hexagonal GaSbTi₆ (P6̄m2) (at 10 gigapascals) was studied in r²SCAN+rVV10, where its electronic DOS in a window of about ±0.2 eV centered on the Fermi energy equals 0.880 states/eV per atom.
Within DFT-r2SCAN, hexagonal CRuZr (P6̄2m) is found to have an electronic DOS in a window of about ±0.2 eV centered on the Fermi energy of 0.473 states/eV per atom.
tetragonal CsGaO₆Re₂ (P4/mmm) ((001) plane strained biaxially by -3%) was studied in DFT-PBEsol, where its electronic DOS in a window of about ±0.2 eV centered on the Fermi energy equals 0.542 states/eV per atom, its spin polarisation in the vicinity of the Fermi level equals -32.46 %, its largest local magnetic moment (spin contribution) equals 0.247 μ_B and its direction-averaged in-plane stress σ_ip (positive for tension) equals -13.74 GPa.
monoclinic NiPdSi₂ (P2₁/m) was studied in rSCAN, where its electronic DOS in a window of about ±0.2 eV centered on the Fermi energy equals 0.291 states/eV per atom.
Within TPSS, tetragonal CNTaTi (P4/mmm) is found to have an electronic DOS in a window of about ±0.2 eV centered on the Fermi energy of 0.346 states/eV per atom and a mean Fermi velocity ⟨v_F⟩ of 7.950 10⁵ m/s.
Within rSCAN, TaHf5 (P-62m) is found to have an electronic DOS in a window of about ±0.2 eV centered on the Fermi energy of 1.019 states/eV per atom.
monoclinic Co₅Ir₂Ni (C2/m) (uniaxial strain ε = +0.8% along [100]) was studied in DFT-PBEsol, where its electronic DOS in a window of about ±0.2 eV centered on the Fermi energy equals 1.270 states/eV per atom, its spin polarisation in the vicinity of the Fermi level equals -30.53 %, its largest local magnetic moment (spin contribution) equals 1.767 μ_B, its strain energy equals 0.835 meV/atom and its stress along the uniaxial loading direction (positive for tension) equals 2.910 GPa.
hexagonal SiW (P6̄m2) was studied in DFT-PBEsol, where its electronic DOS in a window of about ±0.2 eV centered on the Fermi energy equals 0.329 states/eV per atom, its mean Fermi velocity ⟨v_F⟩ equals 4.930 10⁵ m/s, its Hill-averaged shear modulus G_H equals 117.8 GPa, its Young's modulus (Voigt–Reuss–Hill average) equals 302.4 GPa, its C11 equals 305.7 GPa and its C12 equals 146.9 GPa.
Within DFT-PBEsol, CSi7 (P3m1) is found to have an electronic DOS in a window of about ±0.2 eV centered on the Fermi energy of 0.113 states/eV per atom.
Within DFT-PBEsol, orthorhombic B₂In₂W (Imm2) is found to have an electronic DOS in a window of about ±0.2 eV centered on the Fermi energy of 0.327 states/eV per atom.
rhombohedral GeSc₂Se₂Te₂ (R3m) (at 1 gigapascals) was studied in PBE+D3(BJ), where its electronic DOS in a window of about ±0.2 eV centered on the Fermi energy equals 0.818 states/eV per atom.
Within DFT-PBE, monoclinic C₄Ta₂TiV (C2/m) (uniaxial strain ε = -1.2% along [010]) is found to have an electronic DOS in a window of about ±0.2 eV centered on the Fermi energy of 0.418 states/eV per atom, a strain energy of 2.325 meV/atom and a stress along the uniaxial loading direction (positive for tension) of -6.125 GPa.
Within PBE+rVV10L, tetragonal As₄CHf₄ (I4/mmm) (remark: doubtful) is found to have an electronic DOS in a window of about ±0.2 eV centered on the Fermi energy of 0.205 states/eV per atom.
rhombohedral B₃N₅Sb₂ (R3m) (at 5 gigapascals) was studied in DFT-PBE, where its electronic DOS in a window of about ±0.2 eV centered on the Fermi energy equals 0.247 states/eV per atom.
Within DFT-PBEsol, orthorhombic FeNi (Pmmn) ((001) plane strained biaxially by -1%) is found to have an electronic DOS in a window of about ±0.2 eV centered on the Fermi energy of 0.876 states/eV per atom, a mean Fermi velocity ⟨v_F⟩ of 2.834 10⁵ m/s, a spin polarisation in the vicinity of the Fermi level of -45.76 %, a largest local magnetic moment (spin contribution) of 2.475 μ_B, a strain energy of 2.612 meV/atom and a direction-averaged in-plane stress σ_ip (positive for tension) of -3.669 GPa. Measurements on unstrained FeNi (alloy, Fm-3m) find an ordered moment of 2.6 μB (for Fe, neutron diffuse scattering).
Within rev-vdW-DF2, B2 RuTi (Pm3̄m) is found to have an electronic DOS in a window of about ±0.2 eV centered on the Fermi energy of 0.262 states/eV per atom and a mean Fermi velocity ⟨v_F⟩ of 7.198 10⁵ m/s.
Within LAK, hexagonal Bi₂I₂NbSb (P6̄m2) is found to have an electronic DOS in a window of about ±0.2 eV centered on the Fermi energy of 0.648 states/eV per atom.
tetragonal AgNb₂Ru (P4/mmm) (constrained to the Nb₂RuCu lattice) was studied in r²SCAN+rVV10, where its electronic DOS in a window of about ±0.2 eV centered on the Fermi energy equals 0.758 states/eV per atom and its mean Fermi velocity ⟨v_F⟩ equals 3.142 10⁵ m/s.
Within MS2, orthorhombic MoW₂ (Fmmm) is found to have an electronic DOS in a window of about ±0.2 eV centered on the Fermi energy of 0.494 states/eV per atom and a mean Fermi velocity ⟨v_F⟩ of 7.323 10⁵ m/s.
Within DFT-r2SCAN, dyscrasite (Ag₃Sb) (Pmm2) is found to have an electronic DOS in a window of about ±0.2 eV centered on the Fermi energy of 0.283 states/eV per atom and a mean Fermi velocity ⟨v_F⟩ of 9.389 10⁵ m/s.
Within DFT-PBE, NiMn2Zn (P4/mmm) is found to have an electronic DOS in a window of about ±0.2 eV centered on the Fermi energy of 0.579 states/eV per atom, a mean Fermi velocity ⟨v_F⟩ of 2.963 10⁵ m/s, a spin polarisation in the vicinity of the Fermi level of -42.23 % and a largest local magnetic moment (spin contribution) of 3.165 μ_B.
rhombohedral GaSbTe₃ (R3m) was studied in PBE+D3(BJ), where its electronic DOS in a window of about ±0.2 eV centered on the Fermi energy equals 0.333 states/eV per atom.
orthorhombic Cr₂Ge₆Ti (C222) ((001) plane strained biaxially by -4.5%) was studied in DFT-PBEsol (remark: doubtful), where its electronic DOS in a window of about ±0.2 eV centered on the Fermi energy equals 0.365 states/eV per atom and its spin polarisation in the vicinity of the Fermi level equals -30.06 %.
rhombohedral Bi₂Pt₂SrZr (R3m) was studied in DFT-PBE, where its electronic DOS in a window of about ±0.2 eV centered on the Fermi energy equals 0.187 states/eV per atom, its Hill-averaged shear modulus G_H equals 30.99 GPa, its Young's modulus (Voigt–Reuss–Hill average) equals 79.69 GPa, its C11 equals 126.8 GPa, its C12 equals 57.23 GPa and its C13 equals 41.64 GPa.